Q: What does HSE06 hybrid DFT give for Y2ZrO5 (Pnma)?
A: The theoretical energy gap is 4.70 eV.

Q: What does r2SCAN meta-GGA give for the (111) ordered Mg1.5Hg0.5Au surface (No. 123)?
A: The surface energy γ is 0.85 J/m^2.

Task: estimate the the study of a defect (r2SCAN, along one configuration coordinate) result for phosphorus replacing sulfur (P_S) in tin(IV) sulfide (SnS2) (No. 227).
Answer: FWHM of the defect emission band at 300 K 0.35 eV and Huang-Rhys factor of the defect 17.8

Q: What does r2SCAN meta-GGA give for Pd2ZrCa (No. 225)?
A: The E_form is -0.56 eV/atom.

Task: estimate the r2SCAN meta-GGA result for TlMg8 (No. 139).
Answer: mean atomic volume 22.5 Å³ per atom

Q: What does r2SCAN meta-GGA give for the (010) IrSnSe surface (No. 61)?
A: The surface energy γ is 1.22 J/m^2.

Task: estimate the r2SCAN+rVV10 result for oxygen in an interstitial position (O_i) in ordered CdTe0.25Se0.75 (No. 215).
Answer: O binding energy (one added atom) 0.05 eV, partial atomic volume of a single added O atom 9.9 Å^3 and ΔM_tot of the cell on adding one O atom 0.00 μ_B

Task: estimate the HSE06 hybrid DFT result for Si3Te4 (No. 166).
Answer: theoretical energy gap 0.00 eV

Task: estimate the r2SCAN meta-GGA result for Cd2SrAs2 (No. 164).
Answer: magnetic moment per atom 0.00 μB per atom

Task: estimate the r2SCAN meta-GGA result for InSc31Sr16O64 (No. 8).
Answer: theoretical energy gap 3.37 eV

Task: estimate the DFT (PBEsol) result for Sc4BiSe3 (No. 47).
Answer: mean specific surface energy of the Wulff polyhedron 0.419 J/m^2, area fraction of the dominant facet family in the Wulff shape 65 %, flatness of the equilibrium crystal habit 1.07, elongation of the equilibrium morphology 1.01, Wulff crystal sphericity 0.81 and formation energy of a 5 nm nanoparticle -1.318 eV/atom

Task: estimate the band alignment in G0W0 (on r2SCAN's bands) result for the (100) TiGeO4 surface (No. 65).
Answer: G0W0 ionization potential 8.73 eV and E_vac − E_CBM (G0W0, most stable face) 5.52 eV

Q: What does HSE06 hybrid DFT give for 2H-gallium(III) arsenide?
A: The E_form is -0.44 eV/atom.
When GaAs (F-43m) is measured, the formation enthalpy is -71 kJ/mol (298 K, thermochemical tables).

Task: estimate the r2SCAN meta-GGA result for the (001) Ho3Te2 surface (No. 62).
Answer: work function 3.15 eV

Q: What does r2SCAN meta-GGA give for the (110) GaVMn2 surface (No. 225)?
A: The work function is 4.47 eV.

Q: What does HSE06 hybrid DFT give for MoY6O12 (No. 148)?
A: The theoretical energy gap is 3.84 eV.

Task: estimate the r2SCAN+rVV10 result for Zr6MgO12 (No. 148).
Answer: E_form -3.57 eV/atom

Task: estimate the HSE06 hybrid DFT result for LiNdTi2O6 (Pmc21).
Answer: E_form -3.19 eV/atom

Task: estimate the DFT-LDA result for α-niobium subcarbide (No. 62).
Answer: magnetic moment per atom 0.00 μB per atom

Q: What does r2SCAN meta-GGA give for Rh3Ti4 (No. 148)?
A: The root mean square Fermi velocity is 2.33 10⁵ m/s, the plasma frequency ω_p along a is 2.61 eV, the ω_p,b is 2.61 eV and the unscreened plasma frequency along c is 3.36 eV.

Task: estimate the r2SCAN+rVV10 result for the (110) chalcopyrite zinc silicon arsenide surface.
Answer: ionization energy 5.38 eV

Task: estimate the r2SCAN meta-GGA result for the (101) SnCe2O2 surface (No. 139) (remark: perhaps lowered by a distortion).
Answer: surface energy γ 0.87 J/m^2

Task: estimate the a hydrogen-like model (on r2SCAN's band mass) result for cadmium in an interstitial position (Cd_i) in Hg2CuBSe4 (No. 82) (remark: a hydrogen-like estimate).
Answer: depth of the defect donor level from the conduction band edge (HSE06 hybrid functional) 0.00 eV and depth of the deepest CTL from the closest band edge (HSE06 hybrid functional) 0.01 eV

Task: estimate the r2SCAN meta-GGA result for SnTa3C (No. 63).
Answer: compression modulus 191 GPa